Simulation summary

B2 TiRu by DFT (PBEsol) → volume 14.1 Å³/atom; vs observed: volume = 14.42 Å³/atom (diffraction)